Rb2SeO4 (Pnma): calculated and measured properties

Volume. In the lab it is 19.18 Å³/atom (diffraction). Calculations give 18.94 Å³/atom with r2SCAN.

Formation energy. In the lab it is -1124 kJ/mol, or -1.664 eV/atom (formation enthalpy, orthorhombic, 298 K) and -1116.5 kJ/mol, or -1.6531 eV/atom (formation enthalpy, powder, 298.15 K, solution calorimetry). Calculations give -1.547 eV/atom with r2SCAN.

Density. Experiment gives 3.9 g/cm³ (orthorhombic, 273 K). Calculations give 3.93 g/cm³ with r2SCAN.